Formula	Symmetry	System	Theory	Cell volume per atom [Å^3/atom]	lab value
AuAgCl4	C2/c	-2% isotropic strain within the (001) plane	rVV10	24.1	unstrained AuAgCl4 (C2/c): volume 24.88 Å³/atom (diffraction)
HfH2S2	C2/m	-	r2SCAN+D3(BJ)-ATM	19.5	-